Formula  Space group  System  Method  Remark  Computed band gap [eV]  experiment
orthorhombic GeSiC  No. 44  -  PBE+D3(BJ)  -  0.00  -
Sn3SeTe2  P-3m1  -  HSE06@PBE  doubtful: the step to a band edge, which was taken from another method's bands, may not hold here  0.00  -
trigonal ordered GaP0.5As0.5(11-20)  No. 156  7.8 Å thin film  PBEsol  -  1.48  bulk GaP0.5As0.5 (alloy, F-43m): band gap = 2.0 eV (300 K)
Zn6P3I2Cl  -  two-dimensional crystal  GLLB-SC  -  1.82  -
ferruccite (NaBF4)  -  (001) surface plane, 10.3 Å thin film  r2SCAN  -  8.89  -
monoclinic Cs2LiGaH5F  No. 8  -  PBE  -  1.66  -
orthorhombic AgCuS (silver copper sulfide)  No. 63  (010) surface plane, 13.7 Å thin film  LAK  -  0.73  bulk AgCuS (room-temperature orthorhombic (beta), Cmc21): band gap = 0.9 eV (optical diffuse reflectance)
monoclinic In5GaSe6 (indium gallium selenide)  No. 8  two-dimensional crystal, number of layers: 2  HSE06@PBE  -  1.74  -